[optB86b-vdW] YBiTe [P4/nmm]: volume = 29.5 Å^3/atom
[r2SCAN+rVV10] Rb7Ag3W2O8 [Cm]: calculated E_gap = 1.03 eV
[r2SCAN+rVV10] Sr2GaTaO6 [I4/m]: D_calc = 7.13 g/cm3, energy above the lowest-energy combination of other phases = -52 meV atom⁻¹, E_coh per atom = 6.36 eV per atom
[r2SCAN, averaged at 300 K] rhombohedral double perovskite Sr2CrOsO6: average hole effective mass = 2.08 m₀
[r2SCAN+rVV10] PdTe (palladium monotelluride) [R3m]: net magnetic moment μ = 0.00 μB per atom
[r2SCAN+rVV10] SiO2 (silica) [P2_1/c]: G = 34.5 GPa, E-modulus = 74.8 GPa [expt.: SiO2 (amorphous): Young's modulus 70 GPa (293 K); SiO2 (amorphous, vitreous): shear modulus 31 GPa (298 K)]
[DFT-r2SCAN] V2O5 (vanadium pentoxide) [P4/nmm]: high-frequency dielectric constant ε_∞ = 5.52 [expt.: V2O5 (Pmmn): electronic permittivity 4]
[r2SCAN, of the electrons alone, at long wavelengths] AgI (silver iodide) [P-6m2]: birefringence Δn = 0.210, optical index n = 2.473 [expt.: AgI (P63mc): refractive index 2.22 (printed as n_e); AgI (iodyrite, P63mc): size of the birefringence 0.01 (single crystal, at 589 nm)]
[DFT-HSE06] Ba2Mg(BO3)2 [R-3m] (remark: without LO-TO splitting): highest phonon wavenumber at q = 0 (without LO–TO splitting) = 1251 cm⁻¹
[DFT-HSE06] beta-bismuth tantalate: calculated direct gap E_g^dir = 4.20 eV [expt.: band gap 3.06 eV (powder, UV-vis diffuse reflectance)]
[r2SCAN+rVV10] MgHfCr4Ga2 [P4/mmm]: volume = 15.8 Å^3/atom
[r2SCAN+rVV10, from the Fermi surface] BaRh2Ga2 [I4/mmm]: mean plasma energy ħω_p = 2.73 eV
[HSE06 with spin-orbit coupling] Na2PdAs2 [Cmcm]: minimum direct gap minus fundamental gap from HSE06 with spin-orbit coupling = 0.21 eV, HSE06 band gap reduction due to spin-orbit coupling = 0.00 eV
[DFT-r2SCAN] LiGaSi2O6 [C2]: calculated E_gap = 5.17 eV
[DD-r2SCANH with spin-orbit coupling] Pb4Al2O7 [P-3m1]: energy by which the lowest direct gap exceeds the band gap with the DD-r2SCANH functional = 0.31 eV
[r2SCAN, Reuss's bound at 300 K] YNiSb [F-43m]: r2SCAN-calculated K_Reuss at 300 K = 94 GPa